Simulation summary

Compound, Space group, System, Method, Remark, Volume [Å³ per atom], measured
lead(II) zirconate, No. 38, uniaxial strain ∥ [001]: -1.5%, HSE, -, 14.5, unstrained PbZrO3 (Amm2): volume = 14.36 Å³/atom (diffraction)
hcp nickel, No. 194, -, PET-OMat-S (machine-learned potential), -, 10.8, "Ni (Fm-3m): volume = 10.94 Å³/atom (293 K, diffraction)"
Hg4Se3Te, R3m, -1% biaxial strain in the (0001) plane, OFR2, -, 30.2, -
Al2Ta5W, No. 115, -, PET-OMat-S (machine-learned potential), -, 17.3, -
LaPtBiO, P4/nmm, -, GGA-PBEsol, -, 20.5, -
Ag12NiIn3, P4/mmm, -, SOGGA, -, 16.8, -
C7H13Cl2N, No. 19, 0.5 GPa, r2SCAN+D3(BJ), -, 8.8, "C7H13Cl2N (P212121) at ambient pressure: volume = 9.96 Å³/atom (293 K, diffraction)"
AsBiGa2Sn4, No. 39, +3.6% (001) biaxial strain, PET-OMat-S (machine-learned potential), -, 33.9, -
CrCs2F6Na, No. 225, -, MACE-MPA-0 (machine-learned potential), -, 17.7, CrCs2F6Na (R-3m): volume = 16.88 Å³/atom (diffraction)
ScRhSnAl4, P4/mmm, -0.5% biaxial strain in the (100) plane, HISS, -, 17.5, -
ordered Cd0.6Hg0.4S0.8Se0.2, No. 119, -, r²SCAN, -, 26.4, -
MgPd5Zn2, No. 139, -, r²SCAN, -, 14.6, -
Pb3S3SeZn, No. 160, -, GGA-PBEsol, -, 23.6, -
C2LiO6Ru, No. 148, -, PET-OMat-S (machine-learned potential), -, 9.6, -
paraelectric lithium metaniobate, -, -, r2SCANh, -, 10.5, volume = 10.29 Å³/atom (diffraction)
ordered In0.25Ga0.5Al0.25P, No. 82, -, SCAN, -, 21.6, -
SnGeSeTe, Pmmm, -, PET-MAD-S 1.6 (machine-learned potential), -, 27.4, -
Ge6Ta2Ti, No. 21, -, BEEF-vdW, -, 16.3, -
ordered Mg0.25Cd0.75O, No. 65, "ordered, space group P2/m", r2SCAN+D4, -, 12.1, -
BaCa2Cu2Ga2, No. 166, -, MACE-MPA-0 (machine-learned potential), doubtful: it relaxed to a cell whose proportions differ from the given one's by over 8%, 26.2, -
CeIn2Pt, No. 63, -, GGA-PBEsol, -, 21.9, -
Mn2Fe2Ge2N, C2/m, -, MACE-MPA-0 (machine-learned potential), -, 11.5, -
GeAl2S4, C2/m, -, PET-MAD-S 1.6 (machine-learned potential), -, 19.1, -
CeRu4Sb12, Im-3, -, GGA-PBEsol, -, 23.3, -
NbSe4Zr, No. 10, uniaxial strain ∥ [001]: -3%, rev-vdW-DF2, -, 22.7, -
TiMo15, Pm-3m, -, PET-OMAD-S (machine-learned potential), -, 15.3, -
Ag4Au3, No. 71, uniaxial strain ∥ [100]: +0.75%, SevenNet-l3i5 (machine-learned potential), -, 18.1, -
MoCo4Al5, P4/mmm, -, GGA-PBEsol, -, 12.0, -
Nb3GeO6, P6322, -0.8% biaxial strain in the (0001) plane, optPBE-vdW, -, 13.3, -
B1 scandium(III) nitride, -, +1.5% (110) biaxial strain, HSE, -, 11.6, unstrained ScN (Fm-3m): volume = 11.39 Å³/atom (diffraction)
HfFe2Al, Fm-3m, -, r²SCAN, "doubtful: the run may have ended in a false, metastable or unconverged electronic or spin state", 14.5, -
wurtz-kesterite CZSiS, -, -, MACE-MPA-0 (machine-learned potential), -, 18.5, "Cu2ZnSiS4 (Pmn21): volume = 18.26 Å³/atom (296 K, diffraction)"